DFT results

GeSiON2 in P21 by DFT-HSE06 → electronic permittivity 3.38, refractive index 1.84, birefringence 0.105, reflectance below the gap 0.087, electronic polarisability 6.76 Å³ per formula unit
Ba4BiSbO in I4mm by r2SCAN and r2SCAN+rVV10 → electronic permittivity 8.36, ionic permittivity 13.2, refractive index 2.89, birefringence 0.093, reflectance below the gap 0.236, electronic polarisability 43.5 Å³ per formula unit
pyrite-type MgTe2 by r2SCAN and r2SCAN+rVV10 → electronic permittivity 8.76, ionic permittivity 3.70, refractive index 2.96, birefringence 0.000, reflectance below the gap 0.245, electronic polarisability 15.0 Å³ per formula unit
MnTi(SO4)3 in R3c by DFT-HSE06 → electronic permittivity 2.94, refractive index 1.71, birefringence 0.032, reflectance below the gap 0.069, electronic polarisability 22.1 Å³ per formula unit
SnSbF5 in Cc by DFT-HSE06 → electronic permittivity 2.96, refractive index 1.72, birefringence 0.117, reflectance below the gap 0.070, electronic polarisability 11.2 Å³ per formula unit
CoZrF6 in R-3m by r2SCAN+U and HSE06 (remark: has imaginary modes) → electronic permittivity 2.06, ionic permittivity 3.49, refractive index 1.44, birefringence 0.004, reflectance below the gap 0.032, electronic polarisability 8.24 Å³ per formula unit
LiSr2ReN4 in P2_1/m by DFT-r2SCAN → electronic permittivity 4.87, ionic permittivity 8.27, refractive index 2.21, birefringence 0.020, reflectance below the gap 0.142, electronic polarisability 16.0 Å³ per formula unit
BiTeI in P3m1 by r2SCAN and r2SCAN+rVV10 → electronic permittivity 10.5, ionic permittivity 15.2, refractive index 3.24, birefringence 0.764, reflectance below the gap 0.279, electronic polarisability 20.9 Å³ per formula unit [observed: electronic permittivity 19 (in the basal plane)]
BaYCuCoO5 in P4mm by DFT-HSE06 → electronic permittivity 5.05, refractive index 2.25, birefringence 0.130, reflectance below the gap 0.148, electronic polarisability 15.6 Å³ per formula unit
AgPS2 in C2/c by DFT-r2SCAN → electronic permittivity 6.57, ionic permittivity 2.84, refractive index 2.56, birefringence 0.340, reflectance below the gap 0.193, electronic polarisability 13.8 Å³ per formula unit
Ti2Ni2GaSb in I-42d by DFT-r2SCAN → electronic permittivity 21.5, ionic permittivity 7.00, refractive index 4.64, birefringence 0.002, reflectance below the gap 0.416, electronic polarisability 20.1 Å³ per formula unit
BaZrV2O8 in P-3m1 by DFT-HSE06 → electronic permittivity 3.48, refractive index 1.87, birefringence 0.058, reflectance below the gap 0.091, electronic polarisability 21.7 Å³ per formula unit
CdGeN2 in Pna21 by DFT-HSE06 → electronic permittivity 5.62, refractive index 2.37, birefringence 0.037, reflectance below the gap 0.165, electronic polarisability 7.59 Å³ per formula unit
kesterite-type Cu2ZnSiSe4 by DFT-r2SCAN → electronic permittivity 8.36, ionic permittivity 2.13, refractive index 2.89, birefringence 0.009, reflectance below the gap 0.236, electronic polarisability 28.7 Å³ per formula unit
Eu2SiO3Cl2 in I4/m by DFT-HSE06 → electronic permittivity 3.15, refractive index 1.78, birefringence 0.041, reflectance below the gap 0.078, electronic polarisability 14.7 Å³ per formula unit
ABW-type CsAlSiO4 by DFT-r2SCAN → electronic permittivity 2.51, ionic permittivity 4.33, refractive index 1.59, birefringence 0.001, reflectance below the gap 0.051, electronic polarisability 9.18 Å³ per formula unit [observed: CsAlSiO4 (phase not stated): refractive index 1.574 (at 589 nm)]